YRuH3 (Cmcm, no. 63) by linear response in r2SCAN → electron-phonon mass enhancement parameter λ 0.60
Zr2Al3 (Fdd2, no. 43) by linear response in r2SCAN → electron-phonon mass enhancement parameter λ 0.32
Pt2Ge (I4/mmm, no. 139) by linear response in PBEsol → electron-phonon mass enhancement parameter λ 0.27
calcium-intercalated graphite (CaC6) by linear response in PBEsol → electron-phonon mass enhancement parameter λ 0.80; vs experiment: electron–phonon coupling constant = 0.71 (by McMillan's formula, McMillan formula)
C11b Zr2Pd by linear response in r2SCAN → electron-phonon mass enhancement parameter λ 0.42
La3SnC (Pm-3m) by linear response in PBEsol → electron-phonon mass enhancement parameter λ 0.86
LiAl2B4 (Immm) by linear response in r2SCAN → electron-phonon mass enhancement parameter λ 0.24
Tb3As2S (Immm, no. 71) by linear response in r2SCAN → electron-phonon mass enhancement parameter λ 0.24
Li2PdSi2 (I41/amd, no. 141) by linear response in r2SCAN → electron-phonon mass enhancement parameter λ 0.46
NiAs-type PtBi (P63/mmc) by linear response in PBEsol → electron-phonon mass enhancement parameter λ 0.49; vs experiment: electron–phonon coupling constant = 0.526 (by McMillan's formula from the critical temperature, on a single crystal)
AuSnAs (P213) by linear response in PBEsol → electron-phonon mass enhancement parameter λ 0.33
Y2H3 (P42/mcm, no. 132) by linear response in r2SCAN → electron-phonon mass enhancement parameter λ 0.40
AcCuO3 (Pm-3m, no. 221) by linear response in PBEsol → electron-phonon mass enhancement parameter λ 0.27
Th2SnPo (R3m) by linear response in PBEsol → electron-phonon mass enhancement parameter λ 0.16
Th2PdC2 (I4/mmm, no. 139) by linear response in r2SCAN → electron-phonon mass enhancement parameter λ 0.27
damiaoite (PtIn2) by linear response in PBEsol → electron-phonon mass enhancement parameter λ 0.32
HfMoB2 (Amm2, no. 38) by linear response in PBEsol → electron-phonon mass enhancement parameter λ 0.13
TcBe2 (Fd-3m, no. 227) by linear response in PBEsol → electron-phonon mass enhancement parameter λ 0.45
Zr3TiN4 (R-3m) by linear response in PBEsol → electron-phonon mass enhancement parameter λ 0.70
YCoSi2 (Cmcm, no. 63) by linear response in PBEsol → electron-phonon mass enhancement parameter λ 0.47
B19 MoRh by linear response in PBEsol → electron-phonon mass enhancement parameter λ 0.50
La2CH (R-3m, no. 166) by linear response in r2SCAN → electron-phonon mass enhancement parameter λ 0.47
ThRhSi3 (I4mm, no. 107) by linear response in PBEsol → electron-phonon mass enhancement parameter λ 0.39
A15 Mo3Re by linear response in PBEsol → electron-phonon mass enhancement parameter λ 0.80; vs experiment: Mo0.75Re0.25 (alloy, Im-3m): electron–phonon coupling constant = 0.742 (by McMillan's formula, McMillan formula)
LaThB2N2 (Amm2) by linear response in PBEsol → electron-phonon mass enhancement parameter λ 0.25
NbWB2 (Amm2, no. 38) by linear response in PBEsol → electron-phonon mass enhancement parameter λ 0.52
Zr2TcH2 (I4/mmm, no. 139) by linear response in r2SCAN → electron-phonon mass enhancement parameter λ 0.39
B2 YbAg by linear response in PBEsol → electron-phonon mass enhancement parameter λ 0.19
Li4Si2H (Cmmm, no. 65) by linear response in PBEsol → electron-phonon mass enhancement parameter λ 0.20
ScZr3N4 (Pm-3m, no. 221) by linear response in PBEsol → electron-phonon mass enhancement parameter λ 0.51
MoIr (P4/mmm) by linear response in r2SCAN → electron-phonon mass enhancement parameter λ 0.38
Hf3Zr3ReBi2 (P-62m, no. 189) by linear response in PBEsol → electron-phonon mass enhancement parameter λ 1.82